formula; space group; system; theory; remark; result; lab value
ZnCo4Si3; R3; biaxially strained by -2.4% in the (0001) plane; DFT (r2SCAN); -; "mean density of states in a window of roughly ±0.2 eV centred on EF 0.233 states/eV per atom; spin polarisation near the Fermi level -18.37 %; largest on-site spin moment 0.659 μB; mean biaxial stress (tension positive) -11.24 GPa"; -
BaNbO3; Pm-3m; at 12 GPa; DFT (PBEsol); -; "mean density of states in a window of roughly ±0.2 eV centred on EF 0.224 states/eV per atom; isotropic shear modulus μ (Hill approximation) 115.6 GPa; polycrystalline Young's modulus (Hill) 298.7 GPa; second-order elastic constant C11 463.9 GPa; second-order elastic constant C12 127.5 GPa; second-order elastic constant C44 89.54 GPa"; -
In5La4O13; Pbam; -; DFT (PBEsol); -; Debye temperature ΘD from the average sound velocity 378.9 K; -
ScYNa2Te4; P2/m; -; r2SCAN-L; -; hole effective mass (harmonic mean over directions) 0.358 m₀; -
AuRb5O2Se; P4/mmm; -; evGW0@r2SCAN; -; computed minimum direct band gap 2.780 eV; -
Al6Ga2Mn; P-62m; -; DFT (PBEsol); -; formation energy -0.09 eV per atom; -
beta-Sn; I4_1/amd; shear strain of +6.75% between the [110] and [001] directions; optB86b-vdW; -; "mean density of states in a window of roughly ±0.2 eV centred on EF 0.504 states/eV per atom; ⟨vF⟩ 12.15 10⁵ m/s; E_strain 7.141 meV atom⁻¹; shearing stress 1.282 GPa"; -
MoRe2Te6; C2/m; P = 2 GPa; rev-vdW-DF2; -; mean density of states in a window of roughly ±0.2 eV centred on EF 0.520 states/eV per atom; -
rutile MgF2; P42/mnm; -3% biaxial strain in the (001) plane; GW (G₀W₀@PBE); -; computed band gap 11.74 eV; unstrained MgF2 (P42/mnm): band gap = 12.0 eV
C10HgMn2O10; P-1; -; rVV10; -; V/N 15.3 Å3/atom; volume = 16.19 Å³/atom (diffraction)
ZrIr6Al; P4/mmm; -; DFT (PBEsol); -; V/N 14.6 Å3/atom; -
WTi; Cmmm; -; RPA@r2SCAN; -; total energy with respect to the Fd-3m-ordered phase 32.56 meV atom⁻¹; -
C2H8MgN2O4S2; P21/c; at 4 GPa; DFT (LDA); -; computed band gap 4.13 eV; -
Cs2PdHg2Cl8; C2/m; -; DFT (PBEsol); -; V/N 29.5 Å3/atom; -
Al7NAs6; R3m; -; PET-OMat-S (machine-learned potential); without LO-TO splitting; highest optical phonon frequency at Γ 684 cm-1; -
CdZnCe; P6_3/mmc; -; DFT (PBEsol); -; magnetization M 0.29 μB/atom; -
ordered ZnGa1.5Al0.5In; Immm; -; vdW-DF-cx; -; mean density of states in a window of roughly ±0.2 eV centred on EF 0.338 states/eV per atom; -
Bi2SbSe4; Imma; -; DFT (r2SCAN); -; V/N 29.6 Å3/atom; -
Sc4PSe3; I4/mmm; -; HSE12s+SOC; -; computed band gap 0.00 eV; -
ordered FeSi0.25Ge0.75; Im-3m; -; MS2; doubtful: it includes the strain energy of another functional's geometry; formation energy -0.11 eV per atom; -
Fe2SrO6; P-31m; -; DFT (PBEsol); not the ground state; magnetization M 0.66 μB/atom; -
ZnAg2Zr2F14; C2/m; -; DFT (r2SCAN); -; V/N 14.4 Å3/atom; -
TlHgCuTe3; Cm; -; DFT (PBEsol); without LO-TO splitting; highest optical phonon frequency at Γ 180 cm-1; -
SnCoCu2; F-43m; lattice fixed to that of Au2CoSn; DFT (PBEsol); -; "mean density of states in a window of roughly ±0.2 eV centred on EF 0.888 states/eV per atom; ⟨vF⟩ 3.341 10⁵ m/s; spin polarisation near the Fermi level -55.02 %; largest on-site spin moment 1.274 μB"; -
VPbNO2; P4/mmm; lattice fixed to that of PbTaNO2; rSCAN; -; magnetization M 0.00 μB/atom; -
CoCu3; Immm; -; DFT (r2SCAN); -; magnetization M 0.46 μB/atom; -
ScTiP2; P4/mmm; -; hybrid DFT (HSE06); doubtful: it includes the strain energy of another functional's geometry; formation energy -1.39 eV per atom; -
InIrY; C2/m; -; DFT (r2SCAN); -; mean distance d_avg of the 9 nearest atoms from the Ir site 2.858 Å; -
Sn2Ga4FeSc2; I4/mmm; +1.5% biaxial strain parallel to (001), zero out-of-plane strain; DFT (r2SCAN); -; computed band gap 0.00 eV; -
Ge3Si; P21/m; +1% biaxial strain in the (001) plane; GFN1-xTB (tight binding); -; softest optical mode frequency at q = 0 (negative if unstable) 48.57 cm-1; -
Fe2Si; P-3m1; biaxially strained by +0.5% in the (0001) plane; MACE-MPA-0 (machine-learned potential); -; V/N 11.0 Å3/atom; -
ordered Ba0.5Sr0.5PdRh2In4; P2/m; -; DFT (PBEsol); -; bulk modulus K 71 GPa; -